{"compound": "As4SO7", "space_group": "P-1", "method": "MACE-MPA-0+D3(BJ) (machine-learned potential)", "arithmetic mean of the Voigt and Reuss shear moduli [GPa]": 8.16, "Young's modulus (Voigt–Reuss–Hill average) [GPa]": 20.71, "Poisson's ratio (Voigt–Reuss–Hill average)": 0.268}
{"compound": "A15 Mo3Ga", "observed": "a = 4.94 Å (A15)", "method": "r²SCAN", "a-axis lattice constant [Å]": 4.946, "D_calc [g/cc]": 9.818, "average nearest-neighbour interatomic distance [Å]": 2.546}
{"compound": "AgCuMgSiSe4", "space_group": "I-4", "method": "r²SCAN", "strong optical absorption onset E_onset at 10 μm⁻¹ [eV]": 2.390, "reflectivity at 589 nm [%]": 25.08, "real refractive index (589 nm)": 2.987, "extinction coefficient at 589 nm": 0.228, "real refractive index (193 nm)": 2.300, "extinction coefficient at 193 nm": 1.645}
{"compound": "tetragonal intermetallic Ca2Rh", "space_group": "#139", "method": "r²SCAN", "D_calc [g/cc]": 3.758, "average nearest-neighbour interatomic distance [Å]": 2.949, "a-axis lattice constant [Å]": 3.459, "unit cell dimension c [Å]": 13.52, "closest interatomic contact involving rhodium [Å]": 2.949}
{"compound": "S", "space_group": "I4/mmm", "system": "at 1 GPa", "observed": "S (orthorhombic (rhombic), Fddd) at ambient pressure: highest zone-centre phonon 473 cm⁻¹ (polycrystal, 300 K, Raman-active Ag internal mode, Raman scattering)", "method": "optPBE-vdW", "remark": "without LO-TO splitting", "highest Γ-point phonon frequency [cm-1]": 702}
{"compound": "tetragonal intermetallic FePt2Ga", "space_group": "#139", "system": "+2% uniaxial deformation along [001], cell otherwise fixed", "method": "OFR2", "calculated bandgap energy [eV]": 0.00}
{"compound": "triclinic C10H10Cl2ZnN6O2", "space_group": "#2", "method": "LDA", "remark": "doubtful", "harmonic average of the effective mass of holes over crystal directions [m_e]": 1.709}
{"compound": "triclinic C12H14N4O6Zn", "space_group": "#2", "method": "r2SCAN+D3(BJ)", "calculated bandgap energy [eV]": 2.71}
{"compound": "hexagonal intermetallic CeZnMg", "space_group": "#194", "method": "GGA-PBEsol", "volume [A^3/atom]": 21.3}
{"compound": "cubic intermetallic Co8Mn3FeGa4", "space_group": "#221", "method": "WC", "net magnetic moment μ [μ_B/atom]": 1.08}
{"compound": "α-CF4", "space_group": "C2/c", "system": "at 1.5 GPa", "observed": "CF4 (C2/c) at ambient pressure: volume 13.28 Å³/atom (diffraction)", "method": "LDA", "volume [A^3/atom]": 9.4}
{"compound": "Cs2CuMnI5Cl", "space_group": "Fmm2", "system": "spins up-up-down", "method": "HSEsol", "net magnetic moment μ [μ_B/atom]": 0.13}
{"compound": "cubic intermetallic Fe2Al3Sn", "space_group": "#227", "method": "SevenNet-l3i5 (machine-learned potential)", "remark": "without LO-TO splitting", "highest Γ-point phonon frequency [cm-1]": 345}
{"compound": "Eu2InBi5", "space_group": "I4/mmm", "method": "PET-OMat-S (machine-learned potential)", "remark": "not the ground state", "volume [A^3/atom]": 31.2}
{"compound": "triclinic C7H7NO3S", "space_group": "#2", "method": "LDA", "calculated lowest direct bandgap [eV]": 1.652}
{"compound": "FeCo2Ge", "space_group": "P4/mmm", "system": "+1.6% biaxial strain in the (001) plane", "observed": "unstrained FeCo2Ge (Fm-3m): saturation moment per atom 1.427 μB (polycrystal, 1.8 K, VSM)", "method": "r²SCAN", "net magnetic moment μ [μ_B/atom]": 1.46}